First-principles data

With r2SCAN, we obtain for Ta3C2N in Immm, No. 71 a mean atomic volume of 11.0 Å3/atom.

Calculations on V6Au3C4 in P-31m with r2SCAN yield a magnetic moment of 0.00 Bohr magnetons per atom.

Calculations on a (1 1 0)-oriented surface of KInO2 in Pna2_1, No. 33 with r2SCAN yield a γ_surf of 0.74 J m-2.

With r2SCAN, we obtain for magnesium oxide (MgO) an energy relative to the most stable decomposition products of -296 meV atom⁻¹.

Calculations on ordered BaGe1.5Si0.5 in Pnma, No. 62 with HSE06 yield a calculated bandgap of 1.06 eV.

With HSE06, we obtain for beta-InSe in P63/mmc a calculated bandgap of 1.08 eV. In experiments on it, the band gap is 1.34 eV (as the energy of the lowest free exciton, at 17 K, by optical absorption, on a single crystal).

With r2SCAN, we obtain for BeSiP2 in P-4m2, No. 115 an incompressibility of 102 GPa.

With r2SCAN, we obtain for MgPdBr6 in P-31c, No. 163 a calculated density of 4.40 g/cm3, an energy relative to the most stable decomposition products of -19 meV atom⁻¹ and a cohesive energy per atom of 2.57 eV atom⁻¹.

Calculations on ZrNbCu2GeSi in I4mm with r2SCAN yield a calculated density of 7.56 g/cm3, an energy relative to the most stable decomposition products of 32 meV atom⁻¹, a cohesive energy per atom of 5.30 eV atom⁻¹ and a DOS at EF of 0.30 per eV per atom.

With r2SCAN+rVV10, we obtain for a (1 3 0)-oriented surface of Ca2MgTeSe2 in Immm, No. 71 an E_vac − E_VBM of 4.92 eV.

With r2SCAN, we obtain for a (11-24)-oriented surface of NiAs-type barium oxide in P6_3/mmc, No. 194 a γ_surf of 0.63 J m-2.

With r2SCAN, we obtain for ordered Ni4Ga0.5Al0.5 in P6_3/mmc, No. 194 a calculated density of 8.60 g/cm3, an energy relative to the most stable decomposition products of 32 meV atom⁻¹, a cohesive energy per atom of 4.61 eV atom⁻¹ and a DOS at EF of 0.98 per eV per atom.

Calculations on SrCa3CdO5 in Immm with r2SCAN yield an incompressibility of 95 GPa.

With r2SCAN, we obtain for Th2S3F2 in Ia-3d a formation energy of -2.97 eV atom⁻¹.

With PBEsol+U+V (U and V by linear response), we obtain for Mn2TiO5 in Cmcm, No. 63 (element: Mn) a maximum local magnetic moment (PBEsol+U+V) of 3.30 Bohr magnetons.

With optB86b-vdW, we obtain for GaS2 in Pmm2, No. 25 a calculated bandgap of 0.66 eV.

Calculations on YbHgSn2P2 in P-3m1, No. 164 with r2SCAN+rVV10 yield a calculated density of 7.68 g/cm3, an energy relative to the most stable decomposition products of 20 meV atom⁻¹, a cohesive energy per atom of 3.34 eV atom⁻¹ and a DOS at EF of 0.46 per eV per atom.

With r2SCAN, we obtain for V(Cu)⁰ in KCuSe in P6_3/mmc, No. 194 a total magnetic moment difference (cell with one vacancy minus perfect cell) of 0.00 Bohr magnetons.

With r2SCAN, we obtain for a (10-17)-oriented surface of Ti3WC4 in R-3m, No. 166 a γ_surf of 2.60 J m-2.

Calculations on KZr4In3 in P-4m2, No. 115 with r2SCAN+rVV10 yield a mean atomic volume of 28.5 Å3/atom.

Calculations on Li2BeGeSe4 in Pmn2_1, No. 31 with r2SCAN+rVV10 yield a formation energy of -0.89 eV atom⁻¹.

With r2SCAN+rVV10, we obtain for Rb4P2S6 in P2_1/c, No. 14 a mean atomic volume of 29.6 Å3/atom.

Calculations on RhAuGa3 in P3m1, No. 156 with r2SCAN yield a modulus of elasticity in shear of 43 GPa and a Young's modulus (Y) of 116 GPa.

With r2SCAN, we obtain for La3BiO3 in P4_2/mnm, No. 136 a formation energy of -3.02 eV atom⁻¹.